{"compound": "Au1 Ni1 O2", "space_group": "P4̄m2", "method": "PBEsol", "volume [Å³/atom]": 11.8}
{"compound": "Nb1 S7 Se1 W3", "space_group": "P3m1", "method": "GFN1-xTB (tight binding)", "volume [Å³/atom]": 17.1}
{"compound": "Ge5 N8 Si1", "space_group": "R3̄m", "system": "+2% (0001) biaxial strain", "method": "PET-OMat-S+D3(BJ) (machine-learned potential)", "volume [Å³/atom]": 10.0}
{"compound": "thiospinel iron thiochromite", "measured": "volume 17.85 Å³/atom (diffraction)", "method": "LAK", "volume [Å³/atom]": 18.5}